Simulation summary

* CdSnAsSb (R3m), +4.5% uniaxial strain along [0001]: PET-OMat-S (machine-learned potential) (remark: without LO-TO splitting) highest phonon wavenumber at q = 0 (without LO–TO splitting) 200 cm⁻¹
* Au-In compound AuIn2 (Fm-3m, No. 225), under uniaxial strain of +1.5% in the [110] direction: r2SCAN (remark: without LO-TO splitting) highest phonon wavenumber at q = 0 (without LO–TO splitting) 120 cm⁻¹
* scandium zirconium nitride (ScZr3N4) (Cmmm, No. 65): PBEsol (remark: without LO-TO splitting) highest phonon wavenumber at q = 0 (without LO–TO splitting) 537 cm⁻¹
* Ti6Al2O (Fm-3m): r2SCAN (remark: without LO-TO splitting) highest phonon wavenumber at q = 0 (without LO–TO splitting) 487 cm⁻¹
* ZrHf4S9Te (P3m1, No. 156), under uniaxial strain of +1.5% in the [11-20] direction: r2SCAN+D3(BJ) (remark: without LO-TO splitting) highest phonon wavenumber at q = 0 (without LO–TO splitting) 346 cm⁻¹
* Sr5OSe4 (I4/mmm, No. 139), at p = 1 GPa: PET-MAD-S 1.6 (machine-learned potential) (remark: without LO-TO splitting) highest phonon wavenumber at q = 0 (without LO–TO splitting) 335 cm⁻¹
* Li2ScGaTe4 (I-4): PET-OMat-S (machine-learned potential) (remark: without LO-TO splitting) highest phonon wavenumber at q = 0 (without LO–TO splitting) 287 cm⁻¹
* Mg3Y2Zr (P4/mmm): PET-OMAD-S (machine-learned potential) (remark: without LO-TO splitting) highest phonon wavenumber at q = 0 (without LO–TO splitting) 239 cm⁻¹
* linzhiite (FeSi2), biaxial ε_∥ = -1.6%, (001) plane: HSE06 (remark: without LO-TO splitting) highest phonon wavenumber at q = 0 (without LO–TO splitting) 582 cm⁻¹
* cobalt silicide (CoSi) (Pnma, No. 62), under uniaxial strain of +0.5% in the [010] direction: GFN1-xTB (tight binding) (remark: doubtful: it relaxed to a cell whose proportions differ from the given one's by over 8%; without LO-TO splitting) highest phonon wavenumber at q = 0 (without LO–TO splitting) 408 cm⁻¹; vs experimental value: unstrained CoSi (P213): highest zone-centre phonon = 420 cm⁻¹ (single crystal, infrared reflectivity)
* W-Ti compound WTi5 (R32, No. 155): MACE-MPA-0 (machine-learned potential) (remark: without LO-TO splitting) highest phonon wavenumber at q = 0 (without LO–TO splitting) 230 cm⁻¹
* gray antimony (Sb): SevenNet-l3i5 (machine-learned potential) (remark: without LO-TO splitting) highest phonon wavenumber at q = 0 (without LO–TO splitting) 150 cm⁻¹; vs experimental value: highest zone-centre phonon = 150 cm⁻¹ (at room temperature, by Raman spectroscopy, on crystalline antimony of 99.999% purity)
* Ti-Cu compound TiCu3 (Pm-3m, No. 221), with the lattice vectors of TiPd3: HSE06 (remark: doubtful; without LO-TO splitting) highest phonon wavenumber at q = 0 (without LO–TO splitting) 207 cm⁻¹
* La4Sb2S3 (P-3m1, No. 164): r2SCAN+D3(BJ) (remark: without LO-TO splitting) highest phonon wavenumber at q = 0 (without LO–TO splitting) 229 cm⁻¹
* strontium cadmium copper oxide (SrCdCu4O6) (Pmm2, No. 25), biaxial ε_∥ = +3.6%, (001) plane: PBEsol (remark: without LO-TO splitting) highest phonon wavenumber at q = 0 (without LO–TO splitting) 603 cm⁻¹
* hafnium titanium niobium nitride (HfTiNbN3) (I4mm, No. 107): r2SCAN (remark: without LO-TO splitting) highest phonon wavenumber at q = 0 (without LO–TO splitting) 653 cm⁻¹